DFT results

Formula  Symmetry  Method  Result  measured
VMoC (vanadium molybdenum carbide)  No. 18  r2SCAN  net magnetic moment 0.00 μB/atom  -
PdPtS2 (palladium platinum sulfide)  No. 148  HSE06  calculated least direct gap 1.45 eV; density 6.71 g/cm³; energy above competing phases 47 meV/atom  -
Ag2ZnPtS4 (silver zinc platinum sulfide)  No. 12  r2SCAN+rVV10  density 6.83 g/cm³; energy above competing phases 58 meV/atom; cohesive energy 3.70 eV/atom  -
As3 P1 Sn2 Zn2  No. 5  r2SCAN+rVV10  density 5.33 g/cm³; energy above competing phases 2 meV/atom; cohesive energy 3.13 eV/atom  -
NaZnAl2N3 (sodium zinc aluminum nitride)  No. 30  r2SCAN  volume 11.5 Å³/atom  -
HfTi3 intermetallic  No. 166  r2SCAN  formation energy 0.08 eV/atom  -
Ta4Nb2C5 (tantalum niobium carbide)  No. 12  r2SCAN  density 12.15 g/cm³; energy above competing phases 5 meV/atom; cohesive energy 8.23 eV/atom; states at Fermi level 0.33 per eV per atom  -
ZnScN  Pmma  r2SCAN  net magnetic moment 0.00 μB/atom  -
Au2Sc2SnS4  P3m1  r2SCAN+rVV10  calculated band gap 0.00 eV  -
O6 Si1 V2  No. 11  r2SCAN+U  largest atomic moment 0.75 μB; magnetisation 0.00 T; lead of parallel spins over the best other order -10 meV per magnetic atom  -
SrHfSnS5 (strontium hafnium tin sulfide)  No. 55  r2SCAN  calculated least direct gap 1.35 eV  -
Cu2PtSi (copper platinum silicide)  No. 11  r2SCAN  net magnetic moment 0.00 μB/atom  -
Mg5Fe2O8  P-3m1  HSE06  formation energy -2.40 eV/atom  -
B4 S3 Ti5  No. 187  PBEsol  bulk modulus 202 GPa  -
Ag2 Cu2 O5 Se1  No. 2  r2SCAN+rVV10  largest atomic moment 0.57 μB; magnetisation 0.00 T; lead of parallel spins over the best other order -73 meV per magnetic atom  -
Ni1 O6 Ru1 Sb1  No. 65  r2SCAN+U  density 6.41 g/cm³  -
CoMn2S3 (cobalt manganese sulfide)  No. 36  r2SCAN+rVV10  volume 20.0 Å³/atom  -
rock-salt RbBr  Fm-3m  r2SCAN  volume 41.5 Å³/atom  volume 40.65 Å³/atom (diffraction)
LaCu2Au4  I4/mmm  r2SCAN  density 13.50 g/cm³; energy above competing phases 73 meV/atom; cohesive energy 4.04 eV/atom; states at Fermi level 0.57 per eV per atom  -
WNi3P5 (tungsten nickel phosphide)  No. 160  r2SCAN+rVV10  density 7.03 g/cm³; energy above competing phases 100 meV/atom; cohesive energy 4.93 eV/atom; states at Fermi level 0.41 per eV per atom  -
Al1 Hg1 Sb3 Si1  No. 156  r2SCAN+rVV10  formation energy -0.01 eV/atom  -
PtSi2P4  Pna21  r2SCAN+rVV10  formation energy -0.41 eV/atom  -
Cr1 Mn2 S6 Sb1  No. 12  r2SCAN+U+rVV10  largest atomic moment 4.02 μB; magnetisation 0.63 T; size of the spin polarisation at Fermi level 98 %; lead of parallel spins over the best other order 12 meV per magnetic atom  -
FeV2O4 (iron vanadium oxide)  No. 227  HSE06+D3  formation energy -2.45 eV/atom  -
Fe5Ga intermetallic  No. 65  r2SCAN  volume 12.1 Å³/atom  -
B2 VRu  Pm-3m  r2SCAN  bulk modulus 250 GPa  -
As1 Ba2 F1 O4  No. 122  r2SCAN  formation energy -2.78 eV/atom  -
Ni2Ga2O5 (nickel gallium oxide)  No. 5  r2SCAN+U  volume 9.9 Å³/atom  -
YGeO3  P41212  r2SCAN  formation energy -2.77 eV/atom  -
Fe1 O6 Pd1 Te1  No. 149  r2SCAN+U  density 6.27 g/cm³; energy above competing phases 66 meV/atom  -
RbNbO3 (rubidium niobate)  No. 227  r2SCAN  shear modulus 88 GPa; Young's modulus 217 GPa  -
As2 Ge1 Sr5  No. 82  r2SCAN  formation energy -1.01 eV/atom  -